CuGaP2Cl4 (Ccce): calculated and measured properties

Volume: measured: 24.62 Å³/atom (100 K, diffraction) | calculated: r²SCAN+rVV10 24.26 Å³/atom